DFT results

hybrid DFT (HSE06) predicts that a random alloy of AgInTe0.2Se1.8 (I-42d, #122) has a calculated electronic band gap of 0.9 eV.
hybrid DFT (HSE06) predicts that a random alloy of Sc0.25In0.75NbO4 (P2/c, #13) has a calculated electronic band gap of 4.9 eV.
r2SCAN+rVV10 gives rhombohedral BiCO3 (R-3m, #166) a calculated electronic band gap of 2.0 eV.
hybrid DFT (HSE06) gives a random alloy of SrZnAs0.233Sb0.767F (P4/nmm, #129) a calculated electronic band gap of 0.8 eV.
r2SCAN+rVV10 gives Ba6PdP (C2/m) a calculated electronic band gap of 0.0 eV.
r2SCAN+rVV10 predicts that Na2TeI6 (R-3) has a calculated electronic band gap of 2.1 eV.
r2SCAN+rVV10 gives monoclinic LuO2H2Br (P2_1/m, #11) a calculated electronic band gap of 4.5 eV.
r2SCAN+U gives LaNiO2 (P4/mmm) a calculated electronic band gap of 0.0 eV.
r2SCAN+rVV10 predicts that Mg3Hg2Se5 (I-4m2) has a calculated electronic band gap of 1.0 eV.
hybrid DFT (HSE06) gives a random alloy of Ca2Sr2IrO6 (R-3c, #167) a calculated electronic band gap of 1.4 eV.
hybrid DFT (HSE06) gives a random alloy of W0.75Rh0.25O2 (P4_2/mnm, #136) a calculated electronic band gap of 0.0 eV.
hybrid DFT (HSE06) gives a random alloy of Zn0.938Pt0.062O (P6_3mc, #186) (remark: The cell didn't keep the structure that is given, since its atoms moved up to 1.2 Å from their sites, so its values are those of a distorted form) a calculated electronic band gap of 1.5 eV.
r2SCAN+rVV10 predicts that NbS3-HP has a calculated electronic band gap of 0.0 eV. In the lab, NbS3 (P21/m) shows a band gap of 0.38 eV (type II, Peierls (CDW) gap 2Δ, below the Peierls transition, resistivity).
hybrid DFT (HSE06) gives a random alloy of Cu2ZnSi0.5Sn0.5S4 (Pmn2_1, #31) a calculated electronic band gap of 1.8 eV. In the lab, undoped Cu2ZnSi0.5Sn0.5S4 (alloy, I-4) shows a band gap of 1.7 eV (optical gap).
hybrid DFT (HSE06) gives a random alloy of LaV0.625Y0.375O3 (Pnma, #62) a calculated electronic band gap of 2.7 eV.
hybrid DFT (HSE06) gives a random alloy of SnO1.958Te0.042 (P4_2/mnm, #136) a calculated electronic band gap of 1.1 eV.
hybrid DFT (HSE06) gives a random alloy of La0.375Y0.625ScO3 (Pnma, #62) a calculated electronic band gap of 6.0 eV.
hybrid DFT (HSE06) gives a random alloy of SrIn0.75Y1.25O4 (Pnma) a calculated electronic band gap of 4.6 eV.
DFT (r2SCAN) predicts that rhombohedral WSc6O12 (R-3, #148) has a calculated electronic band gap of 3.6 eV.
hybrid DFT (HSE06) predicts that a random alloy of CaV0.375Ti0.625O3 (Pnma) has a calculated electronic band gap of 2.4 eV.
hybrid DFT (HSE06) gives a random alloy of MoS1.256O0.744 (R3m, #160) a calculated electronic band gap of 1.4 eV.
hybrid DFT (HSE06) predicts that a random alloy of Sc2Te1.5S1.5 (Fddd, #70) has a calculated electronic band gap of 0.9 eV.
hybrid DFT (HSE06) gives a random alloy of CaAl3.6Ga0.4O7 (C2/c, #15) a calculated electronic band gap of 5.7 eV.
hybrid DFT (HSE06) predicts that a random alloy of In0.5Al0.5N (P63mc) has a calculated electronic band gap of 2.5 eV. Experiment gives In0.5Al0.5N (alloy, wurtzite, P63mc) an optical gap of 2.56 eV (film, sputtered on sapphire, degenerate n-type 10^20-10^21 cm-3, Burstein-Moss shifted).
hybrid DFT (HSE06) predicts that a random alloy of CdSnAsP (I-42d) has a calculated electronic band gap of 0.8 eV.
hybrid DFT (HSE06) predicts that a random alloy of CuIn0.75Al0.25Te2 (I-42d) has a calculated electronic band gap of 1.3 eV.
r2SCAN+rVV10 gives monoclinic Ac3Si2S8I (C2/c, #15) a calculated electronic band gap of 3.5 eV.
r2SCAN+rVV10 gives trigonal La2GeAt2 (P-3m1, #164) a calculated electronic band gap of 0.5 eV.
hybrid DFT (HSE06) predicts that a random alloy of SnS0.625Se0.375 (Pnma, #62) has a calculated electronic band gap of 1.1 eV.
hybrid DFT (HSE06) predicts that a random alloy of Cd0.938Sn0.062S (P6_3mc, #186) has a calculated electronic band gap of 1.3 eV.
hybrid DFT (HSE06) predicts that a random alloy of Fe0.5Ga1.5O3 (R-3c, #167) has a calculated electronic band gap of 3.7 eV. In experiments on Fe0.5Ga1.5O3 (alloy, C2/m), the band gap is 2.78 eV (film, doped, optical transmission).
hybrid DFT (HSE06) predicts that a random alloy of ZnSe0.636S0.364 (F-43m) has a calculated electronic band gap of 2.7 eV.